Simulation summary

Calculations on BaSrCa₂Sb₂O (Imm2) with PBEsol yield a directional harmonic mean hole mass ⟨1/mh*⟩⁻¹ of 0.207 mₑ, a GH of 24.68 GPa, a modulus of elasticity (Hill average) of 61.33 GPa, a highest Γ-point phonon frequency of the simulation cell of 324.2 cm⁻¹, a mixing energy relative to BaSr₃Sb₂O and BaCa₃Sb₂O in the I4mm structure of 32.26 meV atom⁻¹ and a Poisson's ratio (Voigt–Reuss–Hill average) of 0.242.

With LDA, we obtain for a neutral Se-on-Mo antisite (site 3 of 4) in a sheet of TiMo4S8Se2 (30-atom cell, from the pure elements) (remark: doubtful: it includes the strain energy of another functional's geometry) a ΔEf of 5.49 eV.

With PBEsol, we obtain for In substituting for Al in ZrRhAl2 (P4/mmm) (1 in 16) a near-Fermi-level density of states (DOS, window half-width ≈ 0.4 eV) of 0.568 states/eV per atom.

Calculations on Nb substituting for V (site 1 of 4) in TiV8Mo3 (P3m1) (1 in 24) with HSE06 yield a near-Fermi-level density of states (DOS, window half-width ≈ 0.4 eV) of 0.453 states/eV per atom.

With LDA, we obtain for AgInTeSe (I2₁2₁2₁) a bulk elastic modulus of 56 GPa.

With r²SCAN+D3(BJ), we obtain for VSnS2Se2 (P-3m1) a near-Fermi-level density of states (DOS, window half-width ≈ 0.4 eV) of 0.316 states/eV per atom, a spin polarisation of the electronic states near the Fermi level of 82.71 % and a max. atomic spin moment ms of 1.380 μ_B.

With PET-OMat-S (machine-learned potential), we obtain for Ni3Fe3Cu2 (Cmmm) a ΔEf of 0.03 eV per atom.

With PBEsol, we obtain for the (010) facet of Sr₅CaZn₆ (Cmmm) (film thickness 8.0 Å) a near-Fermi-level density of states (DOS, window half-width ≈ 0.2 eV) of 0.935 states/eV per atom.

Calculations on the (010) surface of SrBiF5 (C2/c) (8.0 Å film) with HSE06 yield a calculated electronic band gap of 5.93 eV.

With HSE06, we obtain for Mg₇In (C2/m) a near-Fermi-level density of states (DOS, window half-width ≈ 0.4 eV) of 0.360 states/eV per atom.

With rVV10, we obtain for Hf₃S₂SeTe₃ (R3) a near-Fermi-level density of states (DOS, window half-width ≈ 0.2 eV) of 0.183 states/eV per atom, a GH of 20.07 GPa, a modulus of elasticity (Hill average) of 49.85 GPa, a C11 of 93.07 GPa, a C12 of 19.46 GPa and a C13 of 12.20 GPa.

With r²SCAN+SOC, we obtain for an Ag(Pt) center (next to 3 Al, 3 Cu and 6 Pt) in Pt₃Cu₂Al₂ (R3m) (doped with 16.7% silver) a near-Fermi-level density of states (DOS, window half-width ≈ 0.4 eV) of 0.412 states/eV per atom.

Calculations on a Re(Ta) center in M-type gadolinium orthotantalate (C2/c) (doped with 25% rhenium) with PBEsol yield a cell spin magnetic moment of 30 μ_B and a max. atomic spin moment ms of 6.892 μ_B.

Calculations on the (100) facet of Sr₂Cu₂Zn (Immm) (film thickness 6.3 Å) with LDA yield a workfunction of 2.93 eV.

Calculations on a Hf(Mo) center (site 3 of 5) in TaWMo₁₄ (P4/mmm) (substituted fraction x = 1/28) with r²SCAN+SOC yield a near-Fermi-level density of states (DOS, window half-width ≈ 0.4 eV) of 0.485 states/eV per atom.

With PET-OMat-S (machine-learned potential), we obtain for a neutral Ti vacancy in TiTaRu4Al2 (P4/mmm) (32-atom cell, from the pure elements) a ΔEf of 4.97 eV.

Calculations on a neutral S(Se) center (site 2 of 4) in PtSSe (P3m1) (36-atom supercell) with GFN1-xTB (tight binding) yield a near-Fermi-level density of states (DOS, window half-width ≈ 0.4 eV) of 0.191 states/eV per atom.

With PBEsol, we obtain for the (101) facet of RbSrCl₂Br (P4/mbm) (film thickness 9.4 Å) an electron affinity χ of 2.33 eV.

Calculations on a neutral Va(O) center (site 5 of 8) in TiHf₂NbO₈ (Pmm2) (24-atom supercell) with r²SCAN+SOC yield a near-Fermi-level density of states (DOS, window half-width ≈ 0.4 eV) of 0.205 states/eV per atom.

With PBEsol, we obtain for Y₃RhNi (P2₁/m) a bulk elastic modulus of 74 GPa.

With PBEsol, we obtain for Ni6SbTe2 (I4mm) an average volume per atom of 14.8 Å³/atom.

Calculations on NaAgN₂O₄ (Fdd2) with HSE06 yield a calculated electronic band gap of 3.70 eV.

In experiments on bulk BaSF (C2/m), the band gap is 2.7 eV (optical reflectance). Calculations on the (100) surface of BaSF (C2/m) (5.9 Å film) with GLLB-SC yield a calculated electronic band gap of 4.50 eV.

Calculations on Be₃ZnTe₃S (R3m) with optPBE-vdW yield a calculated electronic band gap of 1.76 eV.

With MN15-L, we obtain for a neutral Va(Ir) center in YTiIr₂Al (I4̄m2) (25-atom supercell) a near-Fermi-level density of states (DOS, window half-width ≈ 0.4 eV) of 0.756 states/eV per atom.

Calculations on a neutral Va(O) center (1-fold site) in C₂BiO₃ (C2/m) (supercell size: 36 atoms, reference: pure elements) with HSE06+D3(BJ) (remark: doubtful: it includes the strain energy of another functional's geometry) yield a ΔEf of 3.93 eV.

Calculations on GeC₇ (Cm) with r2SCAN yield a D_calc of 4.526 g cm⁻³, a nearest-neighbor distance averaged over all atoms of 1.602 Å, an a of 10.12 Å, a lattice constant b of 2.679 Å, a unit cell dimension c of 4.750 Å and an angle between the a and c axes of the conventional cell of 116.8 deg.

With HSE06, we obtain for a Ba(La) center in lanthanum lutetium oxide (Pnma) (substituted fraction x = 1/8) (remark: doubtful: the run may have ended in a false, metastable or unconverged electronic or spin state) a substitutional energy of 5.00 eV.

Calculations on a slab cut parallel to the (110) plane of Ti₄AlSb (approximately 10 Å thick, indexed in the unit cell of the ordered structure) with HSE06 yield a workfunction of 2.93 eV.

With PBEsol, we obtain for Mg₃SnSSe₃ (Cm) a median energy of optical excitations of 4.143 eV.

Calculations on YZnPS (R3̄m) with rev-vdW-DF2 yield a directional harmonic mean hole mass ⟨1/mh*⟩⁻¹ of 0.565 mₑ, a GH of 25.33 GPa, a modulus of elasticity (Hill average) of 64.54 GPa, a C11 of 123.1 GPa and a C12 of 42.52 GPa.

With LDA, we obtain for the (010) facet of Y₂ScAlO₆ (P2₁/c) (film thickness 11.1 Å) (remark: doubtful: it includes the strain energy of another functional's geometry) a surface energy σ of 1.60 J/m2.